Computed values

compound; symmetry; case; theory; result; measured
Ti2ScN2; R-3m; -; r2SCAN meta-GGA; net spin moment 0.00 μB per atom; -
BaSi4O9; Ama2; carriers: electrons; HSE06 hybrid DFT; smallest HSE06 direct gap between the first and second conduction bands near the band edge (up to 5 eV) 1.13 eV; -
TiPbO4; Pca21; -; HSE06 hybrid DFT; calculated E_g 2.49 eV; -
Re3WSc2; P63/mmc; -; r2SCAN meta-GGA; "elastic shear modulus 77 GPa; Young modulus 207 GPa"; -
MnGe7V8O32; Fmm2; -; r2SCAN+U; "mass per unit volume 5.37 g/cm3; formation energy with respect to competing phases 11 meV/atom"; -
M-YTaO4; C2/c; -; r2SCAN meta-GGA; average volume per atom 12.3 Å3/atom; YTaO4 (P2/c): volume 12.25 Å³/atom (diffraction)
HfSiO4; I41/amd; -; r2SCAN meta-GGA; average volume per atom 10.8 Å3/atom; volume 10.73 Å³/atom (diffraction)
MgLi2SiTe4; Pc; -; r2SCAN meta-GGA; "elastic shear modulus 11 GPa; Young modulus 30 GPa"; -
HfTiO4; P-1; -; r2SCAN meta-GGA; "single-particle level of the hole polaron measured from the VBM 1.58 eV; self-trapped hole (STH) binding energy 0.49 eV"; -
CaV7O8; C2/m; -; r2SCAN+U; "maximum local moment m_max 2.22 μB; spontaneous magnetization 0.00 T; lowest energy among non-FM spin configurations, referenced to FM -265 meV per magnetic atom"; -
La2PbS4(100); I-42d; -; r2SCAN meta-GGA; ionisation energy 5.01 eV; -
Al2CuLiS4; Pmn21; -; HSE06 hybrid DFT; calculated E_g 3.49 eV; -
NiBF5(314); I-4; -; r2SCAN+U+rVV10; surface energy per unit area 0.48 J/m²; -
AlZnCo4Fe2; P4/mmm; -; r2SCAN meta-GGA; calculated E_g 0.00 eV; -
Au2TbLa2As4(11-3); C2/m; -; DFT-LDA; surface energy per unit area 0.67 J/m²; -
alpha-Hg(10-11); -; -; r2SCAN+rVV10; work function 4.25 eV; Hg (solid, R-3m): work function 4.49 eV (83 to 234 K, photoelectric threshold)
BiNaKS2; Pc; -; an optimally tuned hybrid (PBE-based, with a spin-orbit correction); calculated optimally tuned hybrid-functional separation between the lowest direct gap and the fundamental gap 0.02 eV; -
YAuTe2; P3m1; -; r2SCAN meta-GGA; net spin moment 0.00 μB per atom; -
Pd20Mg3Si6(111); Fm-3m; -; RPBE; RPBE-calculated hydrogen adsorption energy ΔE_H* -0.16 eV; -
Zr2CO(0001); R-3m; -; r2SCAN meta-GGA; surface energy per unit area 1.39 J/m²; -
Ag4AuGa3S8O32; P-1; -; r2SCAN meta-GGA; enthalpy of formation -1.30 eV per atom; -
Mn3Si5; P-4n2; -; HSE06 hybrid DFT; calculated E_g 0.00 eV; -
RbW18Mo8Bi4; P4/mmm; -; r2SCAN meta-GGA; bulk modulus 113 GPa; -
Cu16ZnGa15Se16S15At; P1; -; r2SCANh; enthalpy of formation -0.67 eV per atom; -